HISS gives Ca2Co2BSi (C2/m, #12) a calculated band gap of 0.00 eV.

LDA predicts that Co5Al4Ge (P4/mmm, #123) (uniaxially strained by -0.5% along [001]) has a net magnetic moment of 0.07 μB per atom.

r2SCAN+rVV10 predicts that r-BN (R3m) (+1% uniaxial strain along [11-20]) has a lattice constant a of 2.504 Å, a lattice constant c of 9.683 Å, a density of 2.337 g/cm³, a mean distance to the nearest neighbour of 1.445 Å, a shortest distance from N to its first shell of neighbours of 1.445 Å and a longest distance from N to its first shell of neighbours of 1.453 Å. As measured, unstrained BN (r-BN, R3m) has a = 2.504, c = 10.01 Å. As measured, unstrained BN (rhombohedral, R3m) has a density of 2.25 g/cm³.

OFR2 gives GeSb2Se4 (R-3m) (at 0.5 GPa) a calculated smallest direct gap of 0.159 eV.

LDA gives ZnTe (+2.25% biaxial strain parallel to (111)) a volume of 27.5 Å³ per atom. Experiment gives unstrained ZnTe (F-43m) a volume of 28.22 Å³/atom (diffraction).

r2SCAN+SOC predicts that Y3InN (Pm-3m) (+0.75% biaxial strain in the (001) plane) has a calculated band gap of 0.00 eV.

r2SCAN predicts that K2ScRuO6 (Fm-3m) has a density of 4.206 g/cm³, a mean distance to the nearest neighbour of 2.092 Å, a lattice constant a of 7.967 Å and a mean distance from the Sc site to its 6 nearest neighbours of 2.101 Å.

r2SCAN predicts that ScAl2N3 (P3m1, #156) (12 GPa) has a lattice constant a of 3.129 Å, a lattice constant c of 7.832 Å, a density of 3.525 g/cm³, a mean distance to the nearest neighbour of 1.887 Å, a shortest distance from N to its first shell of neighbours of 1.851 Å and a longest distance from N to its first shell of neighbours of 2.102 Å.

rVV10+SOC predicts that NiGa2O4 (P-3m1) has a net magnetic moment of 0.28 μB per atom.

HSE06 gives SnSi3Ge4 (Pm, #6) a formation energy of 0.06 eV per atom.

PET-MAD-S 1.6 (machine-learned potential) predicts that FrTlIBr (P2/m, #10) (remark: doubtful: it relaxed to a cell whose proportions differ from the given one's by over 8%) has a volume of 47.7 Å³ per atom.

B1WC gives cristobalite-type AlPO4 (I-4) a calculated smallest direct gap of 7.507 eV.

HSE06 gives Mo2GaC MAX phase (P63/mmc, #194) (uniaxially strained by +1% along [1-100]) a lowest optical phonon at the zone centre (negative if imaginary) of 82.51 cm⁻¹.

PBEsol predicts that SrMgIrGa (R3m, #160) has a lowest optical phonon at the zone centre (negative if imaginary) of 79.68 cm⁻¹, a resistivity from phonons at 300 K (in the basal plane) of 22.95 μΩ cm, a resistivity from phonons at 300 K (along c) of 151.4 μΩ cm, an electron-phonon coupling constant λ of 0.532 and an electrons' mean free path at 300 K of 5.170 nm.

B3PW91 predicts that chalcopyrite AgInS2 (-4.5% biaxial strain parallel to (001), zero out-of-plane strain) has a calculated band gap of 1.89 eV. In the lab, unstrained AgInS2 (chalcopyrite, I-42d) shows a band gap of 1.9 eV.

PBEsol gives Sr2AgO4 (I4/mmm) a lowest optical phonon at the zone centre (negative if imaginary) of 86.37 cm⁻¹.

r2SCAN predicts that GaB3N4 (Cm) has a density of 4.532 g/cm³, a mean distance to the nearest neighbour of 1.601 Å, a lattice constant a of 10.07 Å, a lattice constant b of 2.691 Å, a lattice constant c of 4.785 Å and a β of the conventional cell of 116.6 °.

M06-SX predicts that Cs2SrMnI2Br4 (I4/mmm, #139) has a largest spin moment on one atom of 4.608 μB.

HSEsol predicts that Ta5W3 (Cmmm, #65) has a calculated band gap of 0.00 eV.

HSE03 predicts that BaIrSiO6 (P312) (-1% uniaxial strain along [11-20]) has a largest spin moment on one atom of 1.350 μB, an energy relative to the unstrained cell of 0.740 meV/atom and a uniaxial stress, positive in tension of -1.709 GPa.

PBEsol predicts that MoSnO4 (P213, #198) has a hole mass (harmonic mean over directions) of 2.839 m_e, a shear modulus (Hill average) of 15.68 GPa, a Young's modulus (Hill average) of 37.14 GPa, an elastic constant C11 of 40.67 GPa and an elastic constant C12 of 9.09 GPa.

r2SCAN predicts that Sr2Zn4AlInSi2 (C2) has a volume of 20.4 Å³ per atom.

PBEsol gives BaSr2Bi2 (P-3m1, #164) (remark: doubtful: two programs disagree under PBEsol) a mean electron effective mass of 0.10 electron masses.

r2SCAN gives Ba2ZrGeO6 (Fm-3m) a volume of 13.2 Å³ per atom.

PBEsol on HSE06 bands+SOC predicts that RbSbTe2 (R-3m, #166) has an electron mobility at 300 K (mean over directions) of 201.3 cm²/(V s), an electron mobility at 300 K (in the basal plane) of 275.8 cm²/(V s) and an electron mobility at 300 K (along c) of 52.51 cm²/(V s).

r2SCAN predicts that Ca4SeTe3 (Cmmm, #65) (uniaxially strained by +3% along [010]) has a static dielectric constant of 13.1.

r2SCAN predicts that InAl3P3Sb (Amm2) has a density of 3.582 g/cm³, a mean distance to the nearest neighbour of 2.455 Å, a lattice constant a of 4.047 Å, a lattice constant b of 8.185 Å, a lattice constant c of 11.49 Å and a mean distance from the In site to its 4 nearest neighbours of 2.598 Å.

HSE06 gives CaAg2In (Fm-3m) a density of states within about 0.2 eV of the Fermi level of 0.371 states/eV per atom and a mean Fermi velocity of 9.322 10⁵ m/s.

r2SCAN gives TaHfMoRh (P4mm, #99) a formation energy of -0.48 eV per atom.

PET-MAD-S 1.6 (machine-learned potential) gives Bi2Rh (C2/m) a highest zone-centre vibration of the computed cell of 131.8 cm⁻¹.

r2SCAN gives CsRbAu2Cl2F4 (Cm, #8) a highest zone-centre vibration of the computed cell of 584.2 cm⁻¹ and an energy of mixing from CsAuClF2 and RbAuClF2 in the C2/m structure of 1.137 meV/atom.

r2SCAN-L predicts that BaAuIn3 (I4mm, #107) has a density of states within about 0.2 eV of the Fermi level of 0.402 states/eV per atom.